PBEsol+D3(BJ) run on rhombohedral Lu2O3 (space group R3m, #160) finished: volume = 13.8 Å^3/atom [experiment: Lu2O3 (I213): volume 14.02 Å³/atom (diffraction)]
r2SCAN meta-GGA run on orthorhombic AuMn2TiO4 (space group Pmmm, #47) finished: DOS within ~0.2 eV of EF = 0.206 states/eV per atom, spin polarization around the Fermi energy = -71.63 %, largest on-site spin moment = 4.412 μB